First-principles data

PBE predicts that InGaO3 (R32, no. 155) (remark: without LO-TO splitting) has a top zone-centre optical mode of 598 1/cm.
r²SCAN predicts that Li3Cd (Fm-3m) has a near-Fermi-level density of states (DOS, window half-width ≈ 0.2 eV) of 0.433 states/eV per atom, a ⟨vF⟩ of 8.237 10⁵ m/s, a Hill-averaged shear modulus GH of 8.45 GPa, an isotropic Young's modulus in the Voigt–Reuss–Hill (VRH) scheme of 22.62 GPa, a single-crystal elastic constant C11 of 26.01 GPa and a single-crystal elastic constant C12 of 21.88 GPa.
HSEsol predicts that a two-dimensional structure of ScTeCl (remark: doubtful) has a conduction band minimum below the vacuum level of 3.33 eV.
rSCAN gives NdAu2Ge2 (I4/mmm, no. 139) (remark: doubtful: the run may have ended in a false, metastable or unconverged electronic or spin state) a near-Fermi-level density of states (DOS, window half-width ≈ 0.2 eV) of 1.155 states/eV per atom and a spin polarisation in the vicinity of the Fermi level of 75.04 %.
PET-OMat-S (machine-learned potential) gives ordered TaW0.5Mo1.5C3 (Cm, no. 8) a formation energy of -0.12 eV atom⁻¹.
MACE-MPA-0 (machine-learned potential) predicts that HgMnS2 (Cm, no. 8) has a volume of 24.7 Å³ per atom.
PBE+D4 predicts that AgSe3 (P4/mmm, no. 123) has a volume of 21.6 Å³ per atom.
r²SCAN+rVV10 predicts that ordered Sn0.25Ge0.75Se0.5Te0.5 (Pm, no. 6) (-1.5% isotropic strain within the (001) plane) has a calculated minimum vertical band gap of 0.530 eV.
r²SCAN predicts that Ge3ZrSn2O9 (Cmmm) has a ρ of 5.612 g/cm^3, a mean NN distance of 2.028 angstrom, an a of 5.747 angstrom, a lattice parameter b of 17.68 angstrom, a c of 4.021 angstrom and an average of the 12 shortest interatomic distances from the Ge site of 2.879 angstrom.
r²SCAN gives Pb2NiN2 (I4/mmm, no. 139) a near-Fermi-level density of states (DOS, window half-width ≈ 0.2 eV) of 0.676 states/eV per atom.
Experiment gives YAlO3 (P63/mmc) at ambient pressure a volume of 12.34 Å³/atom (diffraction). LDA gives cubic perovskite YAlO3 (at 5 GPa) a volume of 9.5 Å³ per atom.
PBE predicts that Hf2Zr2NbN5 (R3m, no. 160) (-4.5% isotropic strain within the (0001) plane) has a near-Fermi-level density of states (DOS, window half-width ≈ 0.2 eV) of 0.308 states/eV per atom, a strain energy per atom of 68.90 meV per atom and an average in-plane normal stress (+ tensile, − compressive) of -21.78 GPa.
PBEsol gives Ga2InP3 (P3m1, no. 156) a me* of 0.09 m0.
PBEsol predicts that ordered In0.5Ga0.5As0.5Sb0.5 (Pmm2, no. 25) (+1.5% isotropic strain within the (001) plane) has a volume of 28.8 Å³ per atom.
PBEsol predicts that HfWC (P3m1) has a near-Fermi-level density of states (DOS, window half-width ≈ 0.2 eV) of 0.358 states/eV per atom, a ⟨vF⟩ of 2.246 10⁵ m/s, an isotropically averaged Drude plasma energy of 1.586 eV, a Drude plasma frequency for light polarized in the basal plane of 1.550 eV, an unscreened plasma frequency along c of 1.655 eV and a ρ × λ (directional average) of 51.26 10⁻¹⁶ Ω m².
Measurements on In0.5Ga0.5N (alloy, wurtzite, P63mc) find a band gap of 1.75 eV (film, 295 K, optical absorption). GW (G0W0 from PBE) gives ordered In0.5Ga0.5N (P3m1, no. 156) a calculated E_gap of 1.10 eV.
r²SCAN gives CuIr2P2I2 (F-43m) (remark: doubtful: it includes the strain energy of another functional's geometry) a formation energy of -0.10 eV atom⁻¹.
MACE-MPA-0 (machine-learned potential) predicts that NaCdSb (Pnma, no. 62) (+1.6% isotropic strain within the (001) plane) has a strain energy per atom of 1.963 meV per atom and an average in-plane normal stress (+ tensile, − compressive) of 0.692 GPa.
PBE predicts that ordered IrPdGe0.5Si0.5 (P3m1, no. 156) has a ρ of 12.72 g/cm^3, a mean NN distance of 2.486 angstrom, an a of 4.121 angstrom, a c of 6.193 angstrom and an average first-shell bond length around the Pd site of 2.816 angstrom.
LDA+U predicts that LaFe2TiO6 (P3m1, no. 156) has a near-Fermi-level density of states (DOS, window half-width ≈ 0.2 eV) of 0.206 states/eV per atom, a spin polarisation in the vicinity of the Fermi level of -100 % and a maximum local spin moment of 3.966 μB.
PBEsol predicts that TiRu3Al6 (Amm2, no. 38) (at 10 GPa) has a volume of 13.3 Å³ per atom.
GW (G0W0 from PBEsol) predicts that half-Heusler ScPtSb (F-43m) has a calculated minimum vertical band gap of 0.920 eV.
GFN1-xTB (tight binding) predicts that ordered AlP0.5As0.25Sb0.25 (P-42m, no. 111) has an incompressibility of 61 GPa.
PBEsol predicts that ordered Na0.5Li0.5TaO2 (P-3m1, no. 164) (+1.6% biaxial strain parallel to (0001), zero out-of-plane strain) has a strain energy per atom of 8.801 meV per atom and an average in-plane normal stress (+ tensile, − compressive) of 8.353 GPa.
Measurements on MoSSe (Janus 1H monolayer, P3m1) find an optical gap of 1.75 eV (monolayer, 77 K, photoluminescence). LDA predicts that MoSSe (P-6m2, no. 187) ([1-100]–[11-20] shear strain: +5.4%) has a calculated E_gap of 0.65 eV.
LDA gives ordered Mg0.5Cd0.5Ni2O4 (F-43m, no. 216) a volume of 10.0 Å³ per atom.
SevenNet-0+D3(BJ) (machine-learned potential) predicts that Cd2Zn5STe6 (R3m, no. 160) has a volume of 28.6 Å³ per atom.
GFN1-xTB (tight binding) gives Ge4SiC3 (P3m1) (at 1.5 GPa) a volume of 14.7 Å³ per atom.
LDA gives ScTi6Mo (P-6m2, no. 187) a near-Fermi-level density of states (DOS, window half-width ≈ 0.2 eV) of 1.320 states/eV per atom.
r²SCAN gives a two-dimensional structure of ZrSnTe4 a vacuum work function of 5.49 eV.
PET-OMat-S (machine-learned potential) gives HfTaNb2N4 (C2/m, no. 12) (ε_[100] = -1%, uniaxial) a volume of 11.2 Å³ per atom.
WC predicts that In2GaP3 (Imm2, no. 44) (remark: doubtful: it includes the strain energy of another functional's geometry) has a formation energy of -0.26 eV atom⁻¹.